First-principles data

HfPt2P2 in P-3m1
functional: r²SCAN+rVV10
DOS near E_F (about ±0.2 eV): 0.442 states/eV per atom

FeCu4S5 in I-4
functional: r2SCAN
remark: doubtful
largest local magnetic moment (spin contribution): 3.292 Bohr magnetons

La2Se2HF in P-6m2
functional: BLYP
formation energy: -2.38 eV atom⁻¹

Co3Ni5Ge4 in P3m1
functional: SevenNet-l3i5 (machine-learned potential)
formation energy: -0.24 eV atom⁻¹

CaTaNO2 in Imma
functional: HSE06
theoretical lowest direct bandgap: 1.519 eV
m_h* (harmonic average over directions): 0.363 m₀
measured: CaTaNO2 (perovskite, Pnma): optical gap = 2.4 eV (powder, from absorption onset wavelength, diffuse reflectance)

PX-phase PbTiO3, -1.2% uniaxial strain along [001]
functional: PBEsol
volume: 14.5 Å³ per atom
measured: unstrained PbTiO3 (I4/m): volume = 14.65 Å³/atom (293 K, diffraction)

VGe2 in Pnma
functional: MACE-MPA-0 (machine-learned potential)
formation energy: -0.12 eV atom⁻¹

Mn5Si2Al in I4/mmm, on the lattice of Mn5Ga2Al
functional: r2SCAN
remark: doubtful: it relaxed to a cell whose proportions differ from the given one's by over 8%
theoretical E_g: 0.00 eV

Rb2AgBiBr6 in Fm-3m, +2% uniaxial strain along [111], other dimensions held
functional: r2SCAN
theoretical E_g: 1.65 eV

C10H8N2 in P2_1/c, +2% uniaxial strain along [001]
functional: rVV10
electron effective mass m*: 4.35 m₀

Ca2V3O8 in C2/m, +1.5% biaxial strain in the (001) plane, other dimensions held
functional: HISS
theoretical E_g: 3.80 eV

Cr2PdSe6 in P-31m, at 2 GPa
functional: MS-B86bl
magnetic moment: 0.53 μ_B/atom

In3Ga3P5As in P3m1, -2% uniaxial strain along [1-100]
functional: PBEsol
energy relative to the unstrained structure: 3.036 meV per atom
uniaxial stress (+ tensile, − compressive): -2.035 GPa

Nb4Cr2IrRh in P4/mmm
functional: OFR2
remark: doubtful: it includes the strain energy of another functional's geometry
formation energy: -0.21 eV atom⁻¹

LiO2Cl in P4_2/ncm
functional: rev-vdW-DF2
elastic constant C33: 24.43 GPa
elastic constant C44: 4.44 GPa
ν_H: 0.341

NaFe2Sb2 in I4/mmm, -0.8% uniaxial strain along [100]
functional: PBEsol
theoretical E_g: 0.00 eV

TiMo7 in Cmmm, -3% biaxial strain in the (100) plane
functional: AM05
theoretical E_g: 0.00 eV

C2H5NO2 in P1, at 4 GPa
functional: revM06
theoretical lowest direct bandgap: 9.057 eV

C26H16 in P-1, at 0.5 GPa
functional: r2SCAN
theoretical E_g: 0.00 eV
measured: C26H16 (P-1) at ambient pressure: optical gap = 1.4 eV (lowest singlet exciton)

Ni2Co7 in Immm, +2% biaxial strain in the (100) plane
functional: SevenNet-0 (machine-learned potential)
energy relative to the unstrained structure: 7.603 meV per atom
average in-plane stress (tensile positive): 5.669 GPa

NbW3S4Se4 in Imm2, +3% uniaxial strain along [001], other dimensions held
functional: vdW-DF-C09
DOS near E_F (about ±0.4 eV): 0.307 states/eV per atom

SrCaMo2O8 in I-4
functional: r2SCAN
median of the optical transition energies: 8.045 eV

La2YCu3O6 in C2/m, -1.5% biaxial strain in the (001) plane
functional: HSE06
theoretical E_g: 3.90 eV

TaGe2 in I4/mmm
functional: r2SCAN
DOS near E_F (about ±0.2 eV): 0.258 states/eV per atom
mean carrier speed at the Fermi energy: 8.457 10⁵ m/s
VRH shear modulus G: 133.2 GPa
E_VRH: 313.3 GPa
E − E(P6222): 50.85 meV per atom
ν_H: 0.176

V3W6Mo2 in C2/m
functional: PET-OMat-S (machine-learned potential)
volume: 15.4 Å³ per atom

CoAu3Cu in C2/c
functional: r2SCAN
remark: not the ground state
theoretical E_g: 0.00 eV

Rb2CaCl2I2 in I4/mmm
functional: r2SCAN
volume: 38.5 Å³ per atom

Zn4ScAlO7 in P6_3/mmc
functional: MACE-MPA-0 (machine-learned potential)
volume: 11.7 Å³ per atom

In2Al2BP5 in Cm
functional: r2SCAN
volume: 20.3 Å³ per atom

BaMoSe3 in P63/mmc, at 3 GPa
functional: HSE06
largest local magnetic moment (spin contribution): 1.507 Bohr magnetons

Rh3Zn2Bi in P-3m1
functional: HSE06
theoretical E_g: 0.00 eV

SrIrGe3 in I4mm, +1.5% uniaxial strain along [110], other dimensions held
functional: r2SCAN
DOS near E_F (about ±0.2 eV): 0.326 states/eV per atom
energy relative to the unstrained structure: 1.833 meV per atom
uniaxial stress (+ tensile, − compressive): 2.093 GPa